With DFT-PBEsol, we obtain for CoPt3Ni2Si3 (I-4m2) a volume of 14 Å^3/atom.

With MACE-MPA-0 (machine-learned potential), we obtain for Hf3SiNb2N6 (P-3m1) a volume of 11 Å^3/atom.

With DFT-PBEsol, we obtain for MoRu (P-6m2) (uniaxial strain ∥ [11-20]: +2%) a volume of 14 Å^3/atom.

Calculations on Ga2TeSe (P-6m2) (at 2 GPa) with PBE+D3(BJ) yield a volume of 26 Å^3/atom.

With DFT-PBEsol, we obtain for AgCdC12 (P6/mmm) a volume of 14 Å^3/atom.

Calculations on TiNiGe2 (Pmn2_1) (uniaxial strain ∥ [100]: -0.75%) with DFT-PBE yield a volume of 15 Å^3/atom.

With MACE-MPA-0 (machine-learned potential), we obtain for zirconium disulphide (I4_1/amd) a volume of 24 Å^3/atom.

With DFT-PBEsol, we obtain for Y6AuCd (Pm-3) (at 6 GPa) a volume of 24 Å^3/atom.

With DFT (LDA), we obtain for 21R-SiC (R3m) a volume of 10 Å^3/atom. In the lab, SiC (P3m1) shows a volume of 10.33 Å³/atom (diffraction).

Calculations on AuGaTe2 (P4/nmm) (+3% biaxial strain in the (001) plane) with MACE-MPA-0 (machine-learned potential) yield a volume of 26 Å^3/atom.

With DFT-PBE, we obtain for PtNiGe2 (Pmc2_1) ((001)-plane biaxial strain: -2.4%) a volume of 15 Å^3/atom.

Calculations on indium monophosphide with DFT-PBE yield a volume of 26 Å^3/atom. Experimentally, it has a volume of 25.27 Å³/atom (diffraction).

With DFT (LDA), we obtain for ordered Ta0.5Nb0.5C (P4/mmm) a volume of 11 Å^3/atom.

Calculations on InGaAl2O6 (R3) ((0001)-plane biaxial strain: +1%) with DFT-PBE yield a volume of 10 Å^3/atom.

Calculations on Hf3Cu4Ge2 (P-62m) with DFT (r2SCAN) yield a volume of 15 Å^3/atom.

Calculations on OsGe (P2_13) ((111)-plane biaxial strain: +1.6%) with PET-OMAD-S+D3(BJ) (machine-learned potential) yield a volume of 14 Å^3/atom.

Calculations on zinc-blende GaP (F-43m) with PBE+D3(BJ) yield a volume of 20 Å^3/atom. Measurements on GaP (F-43m) find a volume of 20.24 Å³/atom (diffraction).

Calculations on ordered Ga0.125Al0.875P (R3m) ((11-20)-plane biaxial strain: +2%) with PET-MAD-S 1.6+D3(BJ) (machine-learned potential) yield a volume of 21 Å^3/atom.

Calculations on TiSi2C3 (I-4m2) with PET-OMat-S (machine-learned potential) yield a volume of 11 Å^3/atom.

Calculations on Ge2BiSb3Te8 (Cm) (at 2 GPa) with DFT-PBEsol yield a volume of 28 Å^3/atom.

With MACE-MPA-0 (machine-learned potential), we obtain for NbTaCSi (P4/mmm) a volume of 14 Å^3/atom.

Calculations on ZrSi2N4 (R3m) ((0001)-plane biaxial strain: +1.2%) with PET-OMat-S (machine-learned potential) yield a volume of 11 Å^3/atom.

With DFT-PBE, we obtain for gamma-molybdenum monocarbide (P-6m2) a volume of 10 Å^3/atom.

Calculations on Ti3VO6 (R3) with MACE-MPA-0 (machine-learned potential) yield a volume of 11 Å^3/atom.